Within PBEsol, PdAgCu<sub>2</sub> (P4/mmm) (remark: doubtful) is found to have a Fermi-surface average of v<sub>F</sub> of 8.254 10⁵ m/s. A 2D form of MoTe<sub>2</sub> (-0.8% biaxial strain in its plane) was studied in PBE, where its DOS within ~0.2 eV of E<sub>F</sub> equals 0.255 states/eV per atom. TiAl (P4/mmm) (on the lattice of MnAl) was studied in PBE, where its mean nearest-neighbour (NN) spacing equals 2.615 angstrom and its ⟨d<sub>NN</sub>⟩ (Ti site, 12-fold coordination) equals 2.659 angstrom. Within GFN1-xTB (tight binding), WMo<sub>3</sub>S<sub>3</sub>Se<sub>5</sub> (P3m1) (-3.6% biaxial strain in the (0001) plane) (remark: doubtful: it relaxed to a cell whose proportions differ from the given one's by over 8%) is found to have a CBM effective mass of 1.04 m_e. Within PET-MAD-S 1.6 (machine-learned potential), Ti<sub>3</sub>PtSi<sub>4</sub> (P2<sub>1</sub>/m) (remark: without LO-TO splitting) is found to have a highest phonon wavenumber at q = 0 (without LO–TO splitting) of 433 1/cm. GeSi<sub>2</sub>O<sub>6</sub> (C222) (+2% uniaxial strain along [001]) was studied in PBEsol, where its cell length a equals 5.106 angstrom, its lattice parameter b equals 8.959 angstrom, its c equals 5.782 angstrom, its mass per unit volume equals 2.823 g/cm^3, its mean nearest-neighbour (NN) spacing equals 1.632 angstrom and its shortest O nearest-neighbour distance equals 1.616 angstrom. Within PBE, TaRuS<sub>4</sub> (P2<sub>1</sub>/c) (at 10 GPa) is found to have a DOS within ~0.4 eV of E<sub>F</sub> of 0.455 states/eV per atom. Within PBEsol, Ba<sub>2</sub>ZrPbO<sub>6</sub> (Fm-3m) (-0.75% biaxial strain in the (111) plane) is found to have an average volume per atom of 14.9 Å3/atom. Within PBE, Li<sub>4</sub>Ti<sub>2</sub>SiGeO<sub>10</sub> (P-4m2) (+3.6% biaxial strain in the (001) plane, other dimensions held) is found to have a computed E<sub>g</sub>^dir of 3.515 eV. Within PBE, MoGeSi (Cmmm) (-1.2% uniaxial strain along [001]) is found to have a longest Si bond length in the first coordination shell of 2.748 angstrom and an avg. transverse strain ε<sub>T</sub> of 0.177 %. YSc2InN4 (I4/mmm) was studied in PBE, where its CBM effective mass equals 0.33 m_e. Within PBE, a 2D form of HfTe<sub>5</sub> (-1.5% biaxial strain in its plane) is found to have a mean in-plane 2D stress (positive = tensile) of -1.101 N/m. Ga<sub>2</sub>AlSb<sub>3</sub> (I-4m2) was studied in PBEsol, where its cell length a equals 4.343 angstrom, its c equals 18.34 angstrom, its mass per unit volume equals 5.105 g/cm^3, its mean nearest-neighbour (NN) spacing equals 2.653 angstrom, its shortest Ga nearest-neighbour distance equals 2.649 angstrom and its longest Ga bond length in the first coordination shell equals 2.652 angstrom. Within vdW-DF-C09, SnPtS<sub>2</sub>Se<sub>2</sub> (C2/m) is found to have a ΔH<sub>f</sub> of -0.51 eV atom⁻¹. beta-K<sub>2</sub>CO<sub>3</sub> was studied in PBE (remark: doubtful), where its harmonic average of the effective mass of holes over crystal directions equals 4.405 m_e. GaAlP<sub>2</sub> (P3m1) (-3% uniaxial strain along [11-20]) was studied in PBEsol, where its lowest Γ-point phonon frequency excluding acoustic modes (imaginary reported as negative) equals 84.34 1/cm, its mean electronic dielectric constant ε<sub>∞</sub> equals 9.441 and its static refractive index n(0) averaged over directions equals 3.073. Within rev-vdW-DF2, Pt3TeSe5 (P3m1) (+2.4% biaxial strain in the (0001) plane) (remark: doubtful) is found to have a DOS within ~0.2 eV of E<sub>F</sub> of 0.359 states/eV per atom. FeCoF<sub>4</sub> (Cmmm) was studied in vdW-DF-C09 (remark: without LO-TO splitting), where its highest phonon wavenumber at q = 0 (without LO–TO splitting) equals 462 1/cm. Au<sub>4</sub>PbSiP<sub>2</sub>Bi<sub>2</sub> (Amm2) was studied in PET-OMat-S (machine-learned potential), where its average volume per atom equals 26.6 Å3/atom. Within r2SCAN, Hf<sub>4</sub>CN<sub>3</sub> (Cmmm) (+1% biaxial strain in the (100) plane) is found to have a longest Hf bond length in the first coordination shell of 2.326 angstrom and a lattice strain perpendicular to the (100) planes of -0.588 %. CaMg<sub>2</sub>Sb<sub>2</sub> (P-3m1) (+0.75% biaxial strain in the (0001) plane) was studied in PET-OMAD-S+D3(BJ) (machine-learned potential), where its E(ε) − E(0) equals 0.940 meV/atom and its average of the two in-plane principal stresses (tension taken as positive) equals 0.749 GPa. When SiC (P63mc) is measured, the formation enthalpy is -66.6 kJ/mol (4H). Within LAK, 4H-SiC (started as P63mc) (remark: doubtful: it includes the strain energy of another functional's geometry) is found to have a ΔH<sub>f</sub> of -0.30 eV atom⁻¹. Experimentally, Te (P3121) has a shear modulus of 15.4 GPa, a Young's modulus of 41 GPa, a C11 of 32.7 GPa (single crystal, 295 K, sound velocity), a C12 of 9 GPa (single crystal, 293 K, ultrasonic) and a C13 of 25.7 GPa (single crystal). trigonal Te (P3121) was studied in r2SCAN (remark: doubtful: it relaxed to a cell whose proportions differ from the given one's by over 8%), where its Voigt–Reuss–Hill shear modulus equals 11.35 GPa, its Hill Young's modulus E<sub>H</sub> equals 27.66 GPa, its elastic modulus C<sub>11</sub> equals 20.70 GPa, its elastic modulus C<sub>12</sub> equals 5.38 GPa and its elastic modulus C<sub>13</sub> equals 16.99 GPa. Within PBEsol, Fe<sub>3</sub>CoPt<sub>4</sub>Ag<sub>4</sub> (Pmm2) is found to have a magnetization M of 1.08 Bohr magnetons per atom.